We ran PBEsol on CaZnGa in P6̄m2, no. 187 and found that its formation energy is -0.42 eV per atom.

We ran r2SCAN on NbFe₂ in Fd3̄m, no. 227 and found that its formation energy is -0.02 eV per atom. Experimentally, NbFe2 (P63/mmc) has a formation enthalpy of -61.505 kJ/mol (298 K).

We ran r²SCAN+D4 on WMo3Se2S6 in P-6m2 and found that its hole mass in the lightest direction is 0.54 mₑ, its hole mass in the heaviest direction is 34.65 mₑ, its holes' distance to the next band at their edge is 0.88 eV and its mean hole mass within the layers is 0.54 mₑ.

When TlAsO4 in I-4 is calculated with HSE06, the computed band gap is 3.01 eV.

When Hg₂ZrF₈ in I4̄2m, no. 121 is calculated with r2SCAN, the net magnetic moment is 0.00 μB per atom.

When Ga2SiO5 in P21/m is calculated with r2SCAN (remark: without LO-TO splitting), the highest zone-center phonon frequency is 1141 cm⁻¹.

We ran r2SCAN on Mn₄Si₇ in P4̄c2, no. 116 and found that its volume is 11.7 Å³ per atom. In the lab, it shows a volume of 12.12 Å³/atom (diffraction).

We ran r2SCAN on Ra2TiO4 in Pna21 and found that its net magnetic moment is 0.00 μB per atom.

We ran HSE06 on Na2PbSCl2 in I4/mmm and found that its computed least direct gap is 1.70 eV.

We ran r²SCAN+rVV10 on Li₆ZnTe₄ in P6₃mc, no. 186 and found that its computed band gap is 2.04 eV.

When Co₃B in Pnma, no. 62 is calculated with r2SCAN, the formation energy is -0.11 eV per atom.

When thorite (ThSiO₄) is calculated with r2SCAN, the volume is 13.5 Å³ per atom. In experiments on it, the volume is 13.45 Å³/atom (diffraction).

When Tl₂MnVI₆ in Fm3̄m, no. 225 is calculated with r²SCAN+rVV10, averaged at 300 K, the mean hole mass is 3.29 mₑ.

When Zr₂N₂Se in P6₃/mmc, no. 194 is calculated with r²SCAN, averaged at 300 K, the mean hole mass is 0.49 mₑ.

We ran r²SCAN+D4 on beta-Se₂Br₂ and found that its density is 4.05 g/cm³ and its energy above competing phases is 5 meV/atom.

We ran r2SCAN on KCu₂NbS₄ in P2, no. 3 and found that its electronic permittivity is 4.81.